DFT results

betaII-VLi3O4 was studied in DD-r2SCANH, where its calculated band-gap energy equals 7.57 eV. Measurements on it find an optical gap of 3.87 eV (single crystal, UV-visible transmission edge).
Within r2SCAN+rVV10, SnLi2Se3 in Cmc21, No. 36 is found to have a calculated band-gap energy of 1.99 eV.
ordered GaSe0.5S0.5 in R3m, No. 160 was studied in HSE06, where its calculated band-gap energy equals 2.33 eV.
Re2MoAs7 in Cmce, No. 64 was studied in HSE06, where its calculated band-gap energy equals 1.33 eV.
Within HSE06, PbCsF3 in R-3, No. 148 is found to have a calculated band-gap energy of 5.48 eV.
CdK4As2 in R-3m, No. 166 was studied in r2SCAN, where its calculated band-gap energy equals 0.99 eV.
Within HSE06, Bi2Ge2O7 in C2/m, No. 12 is found to have a calculated band-gap energy of 3.16 eV.
UPb2O5 in C2/c, No. 15 was studied in HSE06+D3, where its calculated band-gap energy equals 3.11 eV.
KOH in Cmcm, No. 63 was studied in r2SCAN, where its calculated band-gap energy equals 3.98 eV.
Within HSE06, InPd24Cu7S14 in Cm, No. 8 is found to have a calculated band-gap energy of 0.00 eV.
Within HSE06, HfCa6O8 in Fm-3m, No. 225 is found to have a calculated band-gap energy of 5.85 eV.
Within r2SCAN+U, T′-CuLa2O4 is found to have a calculated band-gap energy of 0.73 eV.
Within HSE06, CuNaRb4O3 in Immm, No. 71 is found to have a calculated band-gap energy of 2.48 eV.
BeGeN2 in Pmc21, No. 26 was studied in HSE06, where its calculated band-gap energy equals 4.81 eV. Experimentally, it has a band gap of 4.9 eV (powder, diffuse reflectance).
GaCrSiO5 in Pnma was studied in HSE06, where its calculated band-gap energy equals 4.87 eV.
Within HSE06, W3Mg3La4O18 in P-3, No. 147 is found to have a calculated band-gap energy of 4.08 eV.
Within HSE06, Ba8V15TcO64Se8 in Pm, No. 6 is found to have a calculated band-gap energy of 1.71 eV.
AlMnLaSrO6 in F-43m, No. 216 was studied in r2SCAN+rVV10, where its calculated band-gap energy equals 2.18 eV.
La6O10 in C2/m, No. 12 was studied in r2SCAN, where its calculated band-gap energy equals 4.14 eV.
Mo2HfO8 in P63/m, No. 176 was studied in HSE06, where its calculated band-gap energy equals 5.08 eV.
Within HSE06, ordered In0.25Ga0.75Te in Pm, No. 6 is found to have a calculated band-gap energy of 1.64 eV.
BiAgNb6 in P4/nmm, No. 129 was studied in r2SCAN, where its calculated band-gap energy equals 0.00 eV.
Within r2SCAN, PtRh6Mg4As6 in Im-3m, No. 229 is found to have a calculated band-gap energy of 0.00 eV.
LaAlN2 in I-42d was studied in HSE06, where its calculated band-gap energy equals 3.27 eV.
Al5O10As in Pmn21, No. 31 was studied in G0W0 with spin-orbit coupling, where its calculated band-gap energy equals 7.40 eV.
In5LiSe4S4 in F-43m, No. 216 was studied in HSE06 with spin-orbit coupling, where its calculated band-gap energy equals 0.80 eV.
Be3LiNaO4 in P-1, No. 2 was studied in DD-RSH-CAM, where its calculated band-gap energy equals 10.02 eV.
Within r2SCAN, SnAl4In3Zn2MgSbN12 in P1, No. 1 is found to have a calculated band-gap energy of 1.45 eV.
CaSr2SbBO3 in P63/mmc, No. 194 was studied in HSE06, where its calculated band-gap energy equals 2.99 eV.
Within HSE06+D3, LiAlTe2 in Pna21 is found to have a calculated band-gap energy of 3.05 eV.
Within r2SCAN, GeSi11C12 in P31m, No. 157 is found to have a calculated band-gap energy of 2.52 eV.
Pt4Ni7Te in I4/mmm, No. 139 was studied in r2SCAN, where its calculated band-gap energy equals 0.00 eV.